First-principles data

In the lab, Y2Ti2O7 (Fd-3m) shows a formation enthalpy of -3870 kJ/mol (powder, 298.15 K, oxide melt solution calorimetry). With HSEsol, we obtain for pyrochlore Y2Ti2O7 (space group Fd-3m) a ΔHf of -3.61 eV/atom.

With PBE+U, we obtain for Be3Mn4Si3O12S (space group P-43n, cubic) a Mn spin moment of 4.13 μB.

Experimentally, FeCO3 (R-3c) has a bulk modulus of 117 GPa (calcite structure, powder, 300 K, high-pressure XRD). With B3LYP, Reuss's bound, as under hydrostatic pressure, we obtain for calcite-type iron carbonate a bulk modulus K of 107 GPa.

Calculations on Ba2GaSe4 (space group P21/c) with LDA yield a V/N of 28.6 A^3/atom.

Experiment gives CdGeP2 (I-42d) a formation enthalpy of -97.2 kJ/mol, or -0.252 eV/atom. With r²SCANh, we obtain for chalcopyrite CdGeP2 (space group I-42d) a ΔHf of -0.18 eV/atom.

Experiment gives BaLa2ZnO5 (I4/mcm) a static permittivity of 20.3 (ceramic, at microwave frequency). With r²SCAN+D3, we obtain for BaLa2ZnO5 (space group I4/mcm, tetragonal) a static relative permittivity of 28.9.

With HLE17, we obtain for AsSeI (space group P21/c, monoclinic) (at the r2SCAN+rVV10 geometry) a computed min. direct gap of 1.68 eV.

Calculations on Ca4Al6WO16 (space group I-43m, cubic) with rev-vdW-DF2 yield a ΔHf of -3.08 eV/atom.

As measured, Pd3Pb (Pm-3m) has a formation enthalpy of -118 kJ/mol (give or take 0.032, by direct synthesis calorimetry). With r²SCAN-L, we obtain for Cu3Au-type Pd3Pb a ΔHf of -0.29 eV/atom.

Measurements on OsTe2 (Pa-3) find a volume of 21.81 Å³/atom (diffraction). Calculations on OsTe2 (space group Pa-3) with SCAN yield a V/N of 21.7 A^3/atom.

In the lab, NiAl (Pm-3m) shows a shear modulus of 70 GPa (single crystal, aggregate average of measured single-crystal constants), a Young's modulus of 206 GPa (B2), a C11 of 212 GPa (B2, single crystal, 298 K) and a C12 of 137 GPa. Calculations on B2 nickel monoaluminide with r2SCAN yield a shear modulus (isotropic average) of 84.9 GPa, an orientation-averaged Young's modulus of 220 GPa, a c11 of 236 GPa, a c12 of 151 GPa, a c13 of 151 GPa and a c33 of 236 GPa.

As measured, BaSnO3 (Pm-3m) has a bulk modulus of 146 GPa (cubic, ceramic). Calculations on cubic barium stannate with B3LYP yield a bulk modulus K of 146 GPa.

Calculations on Ba2HgS5 (space group Pnma, orthorhombic) with r2SCAN yield a ΔHf of -1.36 eV/atom.

With r²SCAN+rVV10, at 300 K with vibrations, we obtain for LaAgSb2 (space group P4/nmm, tetragonal) a V/N of 26.8 A^3/atom.

Calculations on nickel orthoborate (space group Pnnm, orthorhombic) (based on the r²SCAN + U crystal structure) with r²SCAN+U with independent particles and HSE06's gap, where absorption reaches 1 per μm (remark: by direct transitions alone, 0.12 eV above the indirect gap) yield a computed Eg,opt of 5.02 eV.

With r2SCAN, we obtain for sodium trititanate (space group P21/m, monoclinic) a cell length a of 8.587 angstrom, a unit cell dimension b of 3.791 angstrom, a lattice parameter c of 9.152 angstrom and a β angle of 101.74 deg.

In experiments on K2O (Fm-3m), a = 6.449 Å (antifluorite). Calculations on antifluorite potassium oxide (space group Fm-3m, cubic) with r2SCAN yield a cell length a of 6.379 angstrom.

In experiments on Co2TiSn (Fm-3m), a = 6.077 Å. Calculations on Heusler Co2TiSn (space group Fm-3m, cubic) with PBE0 yield a cell length a of 6.084 angstrom.

As measured, Mg3(PO4)2 (P21/c) has a volume of 12.18 Å³/atom (diffraction). Calculations on farringtonite magnesium phosphate with MS2 yield a V/N of 12.2 A^3/atom.

Calculations on AlB2-type terbium diboride with SCAN yield a ΔHf of -0.58 eV/atom.

In experiments on Tl2O3 (Ia-3), the volume is 14.61 Å³/atom (diffraction). With LDA, we obtain for thallium(III) oxide (space group Ia-3, cubic) a V/N of 14.4 A^3/atom.

With r²SCAN+D4, we obtain for monoclinic indium tantalate a ΔHf of -2.68 eV/atom.

As measured, TiN (Fm-3m) has a formation enthalpy of -336.6 kJ/mol (NaCl type). Calculations on rock-salt TiN (space group Fm-3m) with HSE06 yield a ΔHf of -1.83 eV/atom.

Experimentally, Ba3Dy2P4S16 (Pbcn) has a = 19.112, b = 10.265, c = 12.602 Å (293 K, diffraction, on the paper's own axes). Calculations on Ba3Dy2P4S16 (space group Pbcn, orthorhombic) with HSEsol yield a cell length a of 18.987 angstrom, a unit cell dimension b of 10.224 angstrom and a lattice parameter c of 12.540 angstrom.